When NbHf4N5(3 1 0) in I4/m is calculated with r²SCAN, the E_surf is 1.61 J/m². We ran r²SCAN+rVV10 on InCd6Ba2 in P-3m1 and found that its formation enthalpy is -0.33 eV per atom. We ran r²SCAN+U on CoGa2O4 in Fd-3m and found that its incompressibility is 197 GPa. When CoBa3O5 in I4/mcm is calculated with r²SCAN+U, the mass per unit volume is 5.92 g cm⁻³ and the ΔE vs. competing phases is -12 meV per atom. When InGa3N4 in P-43m is calculated with HSE06, the calculated minimum vertical gap between the valence and conduction bands is 2.16 eV, the mass per unit volume is 6.40 g cm⁻³ and the ΔE vs. competing phases is 74 meV per atom. In the lab, InGa3N4 (alloy, P63mc) shows a band gap of 2.55 eV (film, 105 nm, 295 K, optical transmission). When Sr3Au4Ga4 in Immm is calculated with r²SCAN, the total magnetic moment per atom is 0.00 μB/atom. When AlCd2AgO4(1 0 1) in I-42m is calculated with r²SCAN (remark: may be polar), the E_surf is 1.18 J/m². When InYS3 in P212121 is calculated with HSEsol, the calculated minimum vertical gap between the valence and conduction bands is 2.77 eV, the calculated band gap with SOC is 2.76 eV and the mass per unit volume is 4.66 g cm⁻³. When Ir7Sc4Ge6 in Im-3m is calculated with r²SCAN, the incompressibility is 193 GPa. When CrRbF4 in Pbcm is calculated with r²SCAN+U, the maximum local moment m_max is 2.36 μ_B, the saturation magnetization is 0.00 T and the magnetic energy difference ΔE = E_other − E_FM (lowest-energy other order) is -11 meV per magnetic atom. When Zn8Hg7PbS16 in P1 (start: r²SCAN) is calculated with GW (G0W0@r²SCAN), the calculated bandgap is 1.58 eV. We ran r²SCAN on Sc2Ba3O6 in I4/mmm (remark: no self-trapped carrier was found) and found that its energy gain on self-trapping of an excess electron is 0.00 eV.